Simulation summary

Within DFT (r2SCAN), Sc3Pd2Ni (space group P4/mmm) is found to have a calculated E_gap of 0.00 eV. Within DFT (r2SCAN), ZrTa3Si4Te4 (space group I4mm) is found to have a DOS near EF (about ±0.4 eV) of 0.352 states/eV per atom. Within MACE-MPA-0 (machine-learned potential), InTe (space group Fm-3m) (+2.4% biaxial strain in the (111) plane) is found to have a mean atomic volume of 31.8 Å³/atom. When unstrained InTe (Fm-3m) is measured, the volume is 29.22 Å³/atom (diffraction). Within DFT (PBEsol), AgTaSe3 (space group Cmcm) is found to have a mean atomic volume of 20.5 Å³/atom. IrRuNi2Si2 (space group P4mm) was studied in PET-OMat-S (machine-learned potential), where its mean atomic volume equals 12.5 Å³/atom. Within DFT (PBEsol), magnesium metasilicate post-perovskite (ε_[010] = +2%, uniaxial) is found to have a mean atomic volume of 8.3 Å³/atom. Experiment gives unstrained MgSiO3 (Pbca) a volume of 10.41 Å³/atom (diffraction). Within hybrid DFT (HSE06), ordered TaTiGe0.5Si0.5 (space group P4mm) (with the lattice vectors of Zr2Ti2GeSi) is found to have a calculated E_gap of 0.00 eV. Within DFT (r2SCAN), Mg2ScTaO6 (space group R3) (biaxial ε∥ = +1.5%, (0001) plane) (remark: without LO-TO splitting) is found to have a highest-frequency Γ mode without LO–TO splitting of 776 cm⁻¹.